Calculated properties

When a (010) slab of monoclinic ScSr2SbO6 (11.4 Å thick layer) is calculated with HSE12s, the calculated smallest valence-to-conduction band gap at the same k-point is 4.153 eV. We ran DFT (LDA) on TeSe2 (R-3m) (remark: doubtful: the gap is so narrow that the bands may be crossed or inverted) and found that its calculated smallest valence-to-conduction band gap at the same k-point is 0.181 eV. We ran DFT-HSE06 on the (100) surface of BaSrW2O8 (I-4m2) (3.9 Å film) and found that its calculated smallest valence-to-conduction band gap at the same k-point is 6.211 eV. When a 2D sheet of BiCuSeTe (No. 166) (2 layers thick) is calculated with HSE06+D3, the calculated smallest valence-to-conduction band gap at the same k-point is 0.987 eV. We ran DFT-HSE06 on a (110) slab of HgRb2O2 (No. 139) (8.7 Å thick layer) and found that its calculated smallest valence-to-conduction band gap at the same k-point is 3.494 eV. We ran DFT-HSE06 on a (100) slab of ordered In0.8Al0.2P0.8Sb0.2 (No. 119) (8.4 Å thick layer) and found that its calculated smallest valence-to-conduction band gap at the same k-point is 1.345 eV. Experimentally, CdSe0.8Te0.2 (alloy, P63mc) has a band gap of 1.56 eV (film, optical absorption). When a (100) slab of ordered CdSe0.8Te0.2 (No. 82) (4.9 Å thick layer) is calculated with r2SCAN+D3(BJ), the calculated smallest valence-to-conduction band gap at the same k-point is 1.966 eV. When a (100) slab of NbRbAsO5Cl (No. 129) (13.4 Å thick layer) is calculated with DFT-HSE06, the calculated smallest valence-to-conduction band gap at the same k-point is 4.844 eV. We ran r2SCAN+D3(BJ)-ATM on the (100) surface of CdSnO2 (P21/m) (11.9 Å film) and found that its calculated smallest valence-to-conduction band gap at the same k-point is 1.520 eV. We ran DFT-HSE06 on the (100) surface of Sn2Ge3C (Imm2) (9.7 Å film) and found that its calculated smallest valence-to-conduction band gap at the same k-point is 0.476 eV. We ran r2SCAN+D3(BJ) on a 2D sheet of ordered TaWS3.5Se0.5 (No. 8) (2 layers thick) (remark: doubtful: the gap is so narrow that the bands may be crossed or inverted) and found that its calculated smallest valence-to-conduction band gap at the same k-point is 0.239 eV. We ran HISS on a 2D sheet of SnMgGe2O6 (No. 146) (3 layers thick) and found that its calculated smallest valence-to-conduction band gap at the same k-point is 4.497 eV. We ran HISS on the (010) surface of Cs2BaI4 (C2/m) (12.7 Å film) and found that its calculated smallest valence-to-conduction band gap at the same k-point is 4.456 eV. As measured, Mg0.4Cd0.6Te (alloy, F-43m) has a band gap of 2.35 eV (film, 5 K). We ran DFT-HSE06 on a (100) slab of ordered Mg0.4Cd0.6Te (No. 5) (15.3 Å thick layer) and found that its calculated smallest valence-to-conduction band gap at the same k-point is 1.787 eV. In experiments on bulk BiSbSe2Te (tetradymite solid solution, R-3m), the band gap is 0.3 eV (77 K, scanning tunneling spectroscopy). When a 2D sheet of BiSbSe2Te (No. 11) (2 layers thick) is calculated with HISS+SOC, the calculated smallest valence-to-conduction band gap at the same k-point is 0.728 eV. We ran DFT-r2SCAN on LuSeO3F (No. 11) and found that its calculated smallest valence-to-conduction band gap at the same k-point is 4.471 eV.